Measurements on Sr2CaWO6 (P21/c) find a = 5.77, b = 5.854 Å (powder X-ray diffraction, on the paper's own axes). At the AM05 level, double perovskite Sr2CaWO6 (P2_1/c) shows a unit-cell edge length a of 5.738 angstrom, a cell length b of 5.875 angstrom, a lattice parameter c of 9.998 angstrom and a β of 125.23 deg.
Experiment gives ZnBr2 (I41/acd) a volume of 29.42 Å³/atom (diffraction). According to PET-OMat (a learned potential that was trained on PBE), at its own relaxed structure and not DFT's, ZnBr2 (zinc bromide) (I4_1/acd) has a volume of 36.8 A^3/atom.
At the vdW-DF3-opt2 level, Re2C (P6_3/mmc) shows a volume of 11.6 A^3/atom.
Experiment gives RbSb (P212121) a formation enthalpy of -100 kJ/mol (298.15 K, National Bureau of Standards selected value). At the r2SCAN level, RbSb (P2_12_12_1) shows an E_form of -0.57 eV/atom.